Calculated properties

## CrSnSe2 [Cmcm]
r²SCAN+rVV10 results
site magnetic moment (max.): 3.29 Bohr magnetons
μ_0M_s: 0.00 T
lowest energy among non-FM spin configurations, referenced to FM: -193.5 meV per magnetic atom

## CoTaTe2 [P21/c]
r²SCAN+rVV10 results
site magnetic moment (max.): 1.05 Bohr magnetons
μ_0M_s: 0.00 T
absolute DOS spin polarization at EF: 0.0 %
lowest energy among non-FM spin configurations, referenced to FM: -21 meV per magnetic atom

## Ti2NbSb [P4_2/mmc]
r²SCAN results
site magnetic moment (max.): 0.59 Bohr magnetons
μ_0M_s: 0.28 T
absolute DOS spin polarization at EF: 29 %
lowest energy among non-FM spin configurations, referenced to FM: 10 meV per magnetic atom

## Cu3Au-type MnPt3
r²SCAN results
site magnetic moment (max.): 4.06 Bohr magnetons
μ_0M_s: 0.89 T
absolute DOS spin polarization at EF: 22 %
lowest energy among non-FM spin configurations, referenced to FM: 29 meV per magnetic atom
measured: ordered moment = 3.64 μB (Cu3Au type, for Mn), saturation magnetisation = 0.8 T (annealed, atomically ordered)

## Li2NiH2 [I4/mmm]
r²SCAN results
remark: the magnetic order is undecided
site magnetic moment (max.): 0.25 Bohr magnetons
μ_0M_s: 0.03 T
absolute DOS spin polarization at EF: 8 %
lowest energy among non-FM spin configurations, referenced to FM: 1 meV per magnetic atom

## K2LiVF6 [Fm-3m]
r²SCAN+U results
remark: the magnetic order is undecided
site magnetic moment (max.): 1.54 Bohr magnetons
μ_0M_s: 0.18 T
lowest energy among non-FM spin configurations, referenced to FM: 0.0 meV per magnetic atom

## polar corundum FeGaO3
r²SCAN results
site magnetic moment (max.): 3.79 Bohr magnetons
μ_0M_s: 0.00 T
lowest energy among non-FM spin configurations, referenced to FM: -222 meV per magnetic atom
measured: FeGaO3 (Pna21): ordered moment = 4.5 μB (for Fe, Fe2 site); FeGaO3 (orthorhombic Pc2_1n, Pna21): saturation moment per atom = 0.09 μB (ceramic, 5 K, vibrating sample magnetometry)

## Zr6FeSn2 [P-62m]
r²SCAN results
site magnetic moment (max.): 1.81 Bohr magnetons
μ_0M_s: 0.00 T
absolute DOS spin polarization at EF: 0.0 %
lowest energy among non-FM spin configurations, referenced to FM: -6 meV per magnetic atom

## SrNi2P2 [P4/mmm]
r²SCAN results
remark: the magnetic order is undecided
site magnetic moment (max.): 0.25 Bohr magnetons
μ_0M_s: 0.06 T
absolute DOS spin polarization at EF: 71 %
lowest energy among non-FM spin configurations, referenced to FM: 1.3 meV per magnetic atom

## VCoP2 [P-3m1]
r²SCAN results
site magnetic moment (max.): 1.20 Bohr magnetons
μ_0M_s: 0.00 T
absolute DOS spin polarization at EF: 0.0 %
lowest energy among non-FM spin configurations, referenced to FM: -41 meV per magnetic atom

## Rb2CrCl6 [I4/mmm]
r²SCAN+rVV10 results
site magnetic moment (max.): 1.97 Bohr magnetons
μ_0M_s: 0.00 T
lowest energy among non-FM spin configurations, referenced to FM: -2 meV per magnetic atom

## Li3BaZn2 [P-3m1]
r²SCAN results
site magnetic moment (max.): 0.12 Bohr magnetons
μ_0M_s: 0.04 T
absolute DOS spin polarization at EF: 11 %